formula  symmetry  system  theory  remark  result  experiment
BaVSbO6  P312  -  PBEsol+U  -  electron effective mass m* 0.95 m₀  -
molybdenum dinitride (MoN2)  P-6m2  -  PBEsol  -  lowest Γ-point phonon frequency excluding acoustic modes (imaginary reported as negative) 574.6 cm^-1; lattice thermal conductivity (κxx + κyy + κzz)/3 at 300 K 156.3 W m-1 K-1; κph(300 K) perpendicular to the c axis 146.9 W m-1 K-1; κl,avg (300 K, no isotope scattering) 214.2 W m-1 K-1  -
RaSe2  C2/c  -  PBEsol  doubtful  orientationally averaged effective hole mass (harmonic average) 1.267 m₀  -
La4SiGeS2  I-4m2  -  PBEsol  -  G_Hill 38.77 GPa; modulus of elasticity (Hill average) 98.23 GPa; stiffness matrix element C11 160.8 GPa; stiffness matrix element C12 26.50 GPa; stiffness matrix element C13 21.81 GPa; stiffness matrix element C33 170.2 GPa  -
RbKCaSnO4  P2/m  +1.5% biaxial strain in the (001) plane  r2SCAN  -  lowest Γ-point phonon frequency excluding acoustic modes (imaginary reported as negative) 72.32 cm^-1; mean electronic dielectric constant ε∞ 3.427; polarization-averaged long-wavelength refractive index 1.851  -
CaMg2Zn3  P4/mmm  -  PBEsol  -  lowest Γ-point phonon frequency excluding acoustic modes (imaginary reported as negative) 88.01 cm^-1  -
PbCd5S6  R3  -  SevenNet-0 (machine-learned potential)  -  bulk elastic modulus 47 GPa  -
In6AlP7  R3m  -  PET-OMat-S (machine-learned potential)  -  bulk elastic modulus 61 GPa  -
InGa3Te2Se2  R3m  ε_biax = +0.5% in the (0001) plane  r2SCAN+D3(BJ)  -  relative change in the (0001) interplanar spacing -0.357 %  -
V4NiPd  P2/m  -  SevenNet-0 (machine-learned potential)  -  cell volume per atom 13.5 A^3/atom  -
Lu4C3  I-43d  -  SevenNet-l3i5 (machine-learned potential)  -  lowest Γ-point phonon frequency excluding acoustic modes (imaginary reported as negative) 75.09 cm^-1  -
Ba2LuPO6  Fm-3m  -  HSE06  -  cell volume per atom 12.5 A^3/atom  -
PbHg4Se4Te  I-4m2  lattice parameters set to CdHg4Se4Te values  HSE06  -  calculated direct band gap 0.619 eV  -
BeCuAgSnTe4  I-4  -  PBEsol+D3(BJ)  doubtful: it includes the strain energy of another functional's geometry  mixing enthalpy with respect to I-42m BeCu2SnTe4 and I-42m BeAg2SnTe4 -6.394 meV atom⁻¹  -
Mg3ZnSe3Te  Cm  -  LAK  -  calculated band gap 2.37 eV  -
magnesium boron nitride (Mg3BN3)  P4/mmm  +2.4% shear deformation between [110] and [001]  r2SCAN  without LO-TO splitting  highest-frequency Γ mode without LO–TO splitting 1777 cm^-1  -
Zr3TiF8  R3m  -  HSE06+D3  -  highest phonon frequency at q = 0 for the cell used in the calculation 496.6 cm^-1; mixing enthalpy with respect to R3m TiF2 and R3m ZrF2 13.09 meV atom⁻¹  -
In4BSb5  R3m  -  SevenNet-0 (machine-learned potential)  -  lowest Γ-point phonon frequency excluding acoustic modes (imaginary reported as negative) 20.86 cm^-1  -
CaPt3Al2  P6/mmm  -  HSE06  doubtful: it includes the strain energy of another functional's geometry  formation energy per atom -1.18 eV/atom  -
zinc blende beryllia  -  ε_biax = +3% in the (001) plane  HSE06  -  calculated direct band gap 8.958 eV  unstrained BeO (wurtzite, P63mc): band gap = 10.6 eV
Ta2TiWC3  R3m  -  PBEsol  -  formation energy per atom -0.57 eV/atom  -
CaCdO2  P4/mmm  -  r2SCAN+D3(BJ)  -  cell volume per atom 13.2 A^3/atom  -
Cs4Cd2SnSi  Amm2  -  LDA  -  calculated direct band gap 0.210 eV  -
zinc blende gallium(III) nitride  -  -  r2SCAN  -  cell volume per atom 11.4 A^3/atom  GaN (P63mc): volume = 11.52 Å³/atom (diffraction)
TiRuRhAl  F-43m  -  PBEsol  -  cell volume per atom 13.6 A^3/atom  -
Sr2HfS4  Pbam  ε_[010] = -1%, uniaxial  QSGW  -  calculated band gap 3.01 eV  -
CuAl2-type iron digermanide  -  ε_biax = +1.6% in the (110) plane  PBEsol  -  magnetic moment per atom 0.36 Bohr magnetons per atom  -
CsRbZnS  F-43m  -  PET-OMat-S (machine-learned potential)  -  cell volume per atom 36.0 A^3/atom  -
SrZnInGa2  C2  -  r2SCAN  -  lattice parameter a 6.283 Å; b lattice parameter 11.28 Å; lattice parameter c 4.435 Å; mass density 6.073 g/cm³; mean NN distance 2.749 Å; average distance between Ga and its 4 nearest neighbours 2.704 Å  -
InAl2Se3  C2/m  -  r2SCAN+D3(BJ)  -  electron effective mass m* 0.32 m₀  -
In2BP3  I-4m2  -1% biaxial strain in the (001) plane  PET-MAD-S 1.6 (machine-learned potential)  -  strain energy per atom 1.674 meV atom⁻¹; half-trace of the in-plane stress tensor (compression negative) -1.338 GPa  -
antiperovskite Mg3NAs  Pm-3m  pressure: 10 GPa  HSE06  -  lattice parameter a 4.077 Å; mass density 3.965 g/cm³; mean NN distance 2.208 Å; shortest As–X distance (X in the first shell) 2.883 Å; longest As–X distance (X = first-shell neighbor) 2.883 Å; ΔV/V0 -8.381 %  -